Task: estimate the PET-OMat-S+D3(BJ) (machine-learned potential) result for ScCuTe2 in P3m1, no. 156 (uniaxially strained by -2% along [11-20]).
Answer: softest optical mode frequency at q = 0 (negative if unstable) 70.12 cm-1

Task: estimate the PET-OMat-S (machine-learned potential) result for BaNi2GeIn in I4mm, no. 107.
Answer: E_f -0.31 eV atom⁻¹

Q: What does PBEsol give for Pt2Ge in P63/mmc, no. 194 (lattice parameters set to Co2Ge values)?
A: The mean nearest-neighbour distance is 2.341 Å and the mean first-shell distance at the Pt site is 2.534 Å.

Task: estimate the HSE06@PBE result for SnGe2N4 in R3m, no. 160 (applied [1-100]–[11-20] shear of +1.2%).
Answer: computed lowest direct bandgap 2.135 eV

Q: What does PBE give for Hg2STe in R-3m, no. 166?
A: The calculated density is 9.189 g/cm^3, the mean nearest-neighbour distance is 2.890 Å, the lattice parameter a is 4.112 Å, the cell length c is 20.76 Å and the mean distance d_avg of the 6 nearest atoms from the Hg site is 2.941 Å.

Task: estimate the PBE result for Ca2Mg3Si in R-3m, no. 166.
Answer: E_f -0.15 eV atom⁻¹

Q: What does PBEsol0 give for InScN2 in Cm, no. 8 (lattice parameters set to InGaN2 values)?
A: The computed energy band gap is 3.70 eV.

Q: What does PBEsol give for ThBi2 in P4/nmm, no. 129 (at a pressure of 1 GPa)?
A: The cell volume per atom is 30.5 Å^3/atom.
Measurements on ThBi2 (P4/nmm) at ambient pressure find a volume of 31.27 Å³/atom (diffraction).

Task: estimate the PBEsol result for Lu2FeCoC2 in Pmmm, no. 47 ((100) plane strained biaxially by +2.4%).
Answer: computed energy band gap 0.00 eV

Q: What does PBEsol give for HfZr2N3 in P-3m1, no. 164?
A: The lattice parameter a is 3.201 Å, the cell length c is 7.877 Å, the calculated density is 9.574 g/cm^3 and the mean nearest-neighbour distance is 2.251 Å.

Task: estimate the CHGNet 0.3.0 (machine-learned potential) result for Mn in I4/mmm, no. 139.
Answer: cell volume per atom 10.7 Å^3/atom
In the lab, Mn (I-43m) shows a volume of 12.21 Å³/atom (298 K, diffraction).

Q: What does PBE give for MnFe in P4/mmm, no. 123 (remark: doubtful)?
A: The calculated density is 8.794 g/cm^3, the mean nearest-neighbour distance is 2.452 Å, the lattice parameter a is 2.452 Å, the cell length c is 3.478 Å and the mean distance d_avg of the 12 nearest atoms from the Fe site is 2.455 Å.

Q: What does LAK give for Sr2MnCoO6 in P4/mmm, no. 123?
A: The magnetization M is 0.63 μ_B/atom.

Q: What does PBE+D4 give for Ga2Al2N3As in P3m1, no. 156 (uniaxially strained by -2% along [11-20])?
A: The cell volume per atom is 13.1 Å^3/atom.

Q: What does PET-OMat-S (machine-learned potential) give for B4P2AsSb in R3m, no. 160?
A: The cell volume per atom is 13.9 Å^3/atom.

Task: estimate the GFN1-xTB (tight binding) result for GaAs (+2% biaxial strain parallel to (110), zero out-of-plane strain) (remark: without LO-TO splitting).
Answer: ω_max(Γ) 202 cm-1
When unstrained GaAs (F-43m) is measured, the highest zone-centre phonon is 269 cm⁻¹ (far-infrared ellipsometry).